Calculated properties

Crystal  Space group  Case  Theory  Volume [Å³ per atom]  experiment
trigonal Al3 In1 P4  P3m1  -  PET-OMat-S (machine-learned potential)  22.2  -
tetragonal Ge1 Ni2 Pd1 Si2  P4mm  -  r2SCAN meta-GGA  13.4  -
monoclinic Ag2 Ga2 S1 Se3  C2  -  r2SCAN+rVV10  23.4  -
rhombohedral Ag1 Cu3 Mg1 Sn1  R3m  -  DFT (PBEsol)  15.3  -
cubic Ag1 Ni4 Zr1  F-43m  +1.2% biaxial strain parallel to (001)  PET-OMAD-S (machine-learned potential)  13.0  -
rhombohedral In2 N5 Sc2 Y1  R-3m  -  PET-OMAD-S (machine-learned potential)  12.3  -
rock-salt CaO  Fm-3m  -  HSE06 hybrid DFT  13.9  volume 13.91 Å³/atom (diffraction)
CuAlSe2  Pm  at 0.5 GPa  MACE-MPA-0+D3(BJ) (machine-learned potential)  20.1  CuAlSe2 (I-42d) at ambient pressure: volume 21.54 Å³/atom (diffraction)
Ga2AlAs3  Cmc21  -  PET-OMat-S (machine-learned potential)  23.7  -
rhombohedral In1 S2 Y1  R-3m  -  r2SCAN meta-GGA  25.8  -
monoclinic Cs2 F4 O2 Os1  C2/m  -1.2% [001] uniaxial strain  r2SCAN meta-GGA  18.7  -
rhombohedral Ga1 In1 S1 Se1  R3m  -  r2SCAN+D4  25.3  -
orthorhombic In1 N3 Sc2  Immm  -1.6% biaxial strain parallel to (010)  r2SCAN meta-GGA  11.7  -
Be2Zn3CdSeS3Te2  P1  -  r2SCAN+SOC  21.8  -
orthorhombic Al1 Ga1 Mg1 O4  Cmc2_1  -  HSE06 hybrid DFT  8.9  -
cubic Co3 Ni1 Si8  Pm-3m  +4.5% biaxial strain parallel to (110)  GFN1-xTB (tight binding)  14.4  -
ST12 Ge  -  +3% biaxial strain parallel to (001)  DFT-LDA  20.8  unstrained Ge (P43212): volume 20.45 Å³/atom (diffraction)
Ti2GeO  R3m  -  r2SCAN-L  12.8  -
hexagonal Te1 Zn1  P6_422  -1.6% [1-100] uniaxial strain  PET-MAD-S 1.6 (machine-learned potential)  25.7  unstrained Te1 Zn1 (F-43m): volume 28.08 Å³/atom (diffraction)
LaZr2Ir2  I4/mmm  at 2 GPa  optB88-vdW  22.6  -
Al3NPAs  Imm2  +0.5% uniaxial strain along [010]  PET-OMat-S (machine-learned potential)  17.5  -
trigonal O6 Pb1 Sr1 W1  P312  -  r2SCAN meta-GGA  15.2  -
MoSi2-type Ti2Pd  I4/mmm  -  EAM (force field)  17.2  volume 16.00 Å³/atom (diffraction)
tetragonal Cl4 Pd1 Rb2  P4/mmm  -  DFT (PBEsol)  31.4  -